- Cs2CuPbF6 (Fm-3m), on the lattice of Cs2AgPbF6: PBEsol+DMFT theoretical bandgap energy 5.56 eV
- Sr2H3Br (P-3m1): evGW0@r²SCAN theoretical bandgap energy 4.17 eV
- PdAu4In (P-1): HSEsol theoretical bandgap energy 0.00 eV
- Hg4SeTe3 (Pm), lattice fixed to that of Cd4SeTe3: r²SCAN+SOC (remark: doubtful: so small a gap may close between the k-points) theoretical bandgap energy 0.02 eV
- RbLiZnO2 (I-4m2): DD-r²SCANH+SOC theoretical bandgap energy 5.55 eV
- LaAuZn2Sn (I4mm), on the lattice of SrAuZn2Sn: PBEsol theoretical bandgap energy 0.00 eV
- K2S (Fm-3m), +3% uniaxial strain along [111]: GW (G0W0@LDA) theoretical bandgap energy 4.06 eV
- Ba2AgSb (R3m): SOGGA11-X theoretical bandgap energy 2.10 eV
- NiCu3In2 (P-3m1), under biaxial strain of -1.2% in the (10-10) plane: BLYP theoretical bandgap energy 0.00 eV
- BaSrSn2N4 (I-4): WC theoretical bandgap energy 1.19 eV
- Sr3As2P (P-62m): HISS+SOC theoretical bandgap energy 0.95 eV
- Cr3MoRu2 (R-3m): HSE12s theoretical bandgap energy 0.00 eV
- TiRuTe (F-43m), lattice fixed to that of ZrRuTe: LDA theoretical bandgap energy 0.69 eV
- Mg3ZnSe4 (Amm2): DD-r²SCANH theoretical bandgap energy 4.03 eV
- MgPo (F-43m): PBEsol+SOC theoretical bandgap energy 0.33 eV
- YAgOS (R-3m): evGW0@r²SCAN theoretical bandgap energy 2.10 eV
- VFe4Pd (F-43m), lattice fixed to that of NbFe4Pd: OFR2 (remark: doubtful) theoretical bandgap energy 0.00 eV
- SrCa2PbTeSe3 (Pm): r²SCAN+rVV10 theoretical bandgap energy 2.55 eV
- fcc Cu, sheared by +3.6% between the [001] and [110] axes: HSEsol theoretical bandgap energy 0.00 eV; vs experiment: unstrained Cu (Fm-3m): band gap = 0 eV (a metal, no gap)
- Rb2SnF2Cl4 (C2/m), lattice fixed to that of Rb2GeF2Cl4: r²SCAN+SOC theoretical bandgap energy 3.86 eV
- CdZn3S3Se (R3m), lattice fixed to that of MgZn3S3Se: PBEsol theoretical bandgap energy 1.29 eV
- Ba4SeTe3 (Pmmm): HSE06 theoretical bandgap energy 2.36 eV
- CuZn3Te4 (P-43m), -1% biaxial strain in the (110) plane: HSE06 theoretical bandgap energy 0.00 eV
- HfZr3S8 (Pm): GW (G0W0@HSE06) theoretical bandgap energy 1.97 eV
- CaLaLiS3 (C2/m), lattice fixed to that of CaYLiS3: PBEsol theoretical bandgap energy 1.07 eV
- HfZrTiTeO5 (P1): DD-RSH-CAM theoretical bandgap energy 3.27 eV
- c-BP, -2.4% uniaxial deformation along [001]: r²SCAN+rVV10 theoretical bandgap energy 0.92 eV; vs experiment: unstrained BP (F-43m): band gap = 2.0 eV (300 K)
- CdHgZn2Se4 (P-42m), sheared by +4.5% between the [110] and [001] axes: HSE06 theoretical bandgap energy 1.24 eV
- NaScRuH6 (F-43m), on the lattice of NaYRuH6: HSE06 theoretical bandgap energy 3.61 eV
- MgPb3S2Se2 (Pmm2): HISS theoretical bandgap energy 0.72 eV
- ZnSiPSb (Cc), under biaxial strain of +1.5% in the (001) plane: HSE06 theoretical bandgap energy 1.31 eV
- BaPbHf2O6 (Imm2): r2SCAN theoretical bandgap energy 4.15 eV